Simulation summary

When GeSi3 (space group Pmm2) (at 4 GPa) is calculated with GFN1-xTB (tight binding), the volume is 21.6 Å³ per atom. We ran LDA on Ba2FeCoO6 (space group Fm-3m) and found that its volume is 11.4 Å³ per atom. When GaAlN2 (space group P3m1) (P3m1 ordered phase, 38% dissimilar pairs) is calculated with PET-OMAD-S (machine-learned potential), the volume is 10.9 Å³ per atom. When Hf2Si2PI (space group P4mm) (+2% [001] uniaxial strain) is calculated with SevenNet-0 (machine-learned potential) (remark: doubtful: it relaxed to a cell whose proportions differ from the given one's by over 8%), the volume is 21.0 Å³ per atom. We ran PBEsol on Mn2Ni4ZnGe (space group C2/m) (-1.2% [001] uniaxial strain) and found that its volume is 11.5 Å³ per atom. We ran r2SCAN on Cu2CdSnO4 (space group I4mm) and found that its volume is 12.7 Å³ per atom. We ran CHGNet 0.3.0 (machine-learned potential) on TiB (space group Pnma) (biaxially strained by +3% in the (100) plane) and found that its volume is 10.9 Å³ per atom. Experiment gives unstrained TiB (Pnma) a volume of 10.67 Å³/atom (diffraction). We ran CHGNet 0.3.0 (machine-learned potential) on Ti5Al2C3 (space group R-3m) (+1% uniaxial strain along [1-100]) and found that its volume is 13.2 Å³ per atom. We ran PBE on TaNbN2 (space group C2/m) (biaxially strained by +1.5% in the (001) plane) and found that its volume is 11.0 Å³ per atom. When MoSSe (space group P-3m1) (+4.5% [0001] uniaxial strain) is calculated with PET-OMAD-S+D3(BJ) (machine-learned potential), the volume is 18.1 Å³ per atom. When In2BP3 (space group P3m1) is calculated with r2SCAN, the volume is 21.0 Å³ per atom. When TiSiO4 (space group Cmmm) is calculated with LDA, the volume is 8.9 Å³ per atom. When Zn2GaIn3O8 (space group R-3m) (biaxially strained by -1.2% in the (0001) plane) is calculated with PBEsol, the volume is 11.9 Å³ per atom. We ran PBEsol on MnCr2O4 (space group I41md) and found that its volume is 10.3 Å³ per atom. When MnCr2O4 (Fd-3m) is measured, the volume is 10.72 Å³/atom (diffraction). We ran PBEsol on rock-salt CrN (space group Fm-3m) (remark: not the ground state; doubtful) and found that its volume is 8.3 Å³ per atom. When CrN (Fm-3m) is measured, the volume is 8.92 Å³/atom (diffraction). When Zn5S4Se (space group R3m) is calculated with PBE, the volume is 20.8 Å³ per atom. When NbAs2 (space group C2/m) (+1% [100] uniaxial strain) is calculated with PBEsol, the volume is 17.8 Å³ per atom. As measured, unstrained NbAs2 (C2/m) has a volume of 18.01 Å³/atom (295 K, diffraction). We ran PBE on Cu2InGaSe4 (space group I-4) (biaxially strained by +1.5% in the (110) plane) and found that its volume is 24.6 Å³ per atom. We ran PET-OMat-S (machine-learned potential) on AuCu3Ge4 (space group P2/m) (-1.5% [100] uniaxial strain) and found that its volume is 16.9 Å³ per atom. When CrNbC2 (space group P4/mmm) is calculated with PET-OMat-S (machine-learned potential), the volume is 10.3 Å³ per atom. When InAl2N3 (space group P-3m1) is calculated with LDA, the volume is 11.5 Å³ per atom. We ran AM05 on Pt2Si (space group P63/mmc) (at a pressure of 20 GPa) and found that its volume is 13.3 Å³ per atom. Experiment gives Pt2Si (I4/mmm) at ambient pressure a volume of 15.49 Å³/atom (diffraction). When Ru3Ir (space group Imm2) (+0.8% biaxial strain in the (100) plane) is calculated with PBEsol, the volume is 13.6 Å³ per atom. When TiRu2IrO8 (space group Pmmm) is calculated with PBE, the volume is 10.8 Å³ per atom.